DFT results

layered hexagonal ScN, ε_[0001] = -3%, uniaxial / revPBE+D3(BJ)-ATM / volume: 12.9 Å³/atom; vs measured: unstrained ScN (Fm-3m): volume 11.46 Å³/atom (diffraction)
orthorhombic Ga2B3N4As (Imm2) / LDA / volume: 9.2 Å³/atom
orthorhombic ordered Ge0.5Si0.5O2 (Cmmm), under biaxial strain of -3% in the (001) plane / PBE / volume: 8.6 Å³/atom
orthorhombic perovskite RbNbO3 / PBEsol / volume: 13.4 Å³/atom; vs measured: volume 13.63 Å³/atom (300 K, diffraction)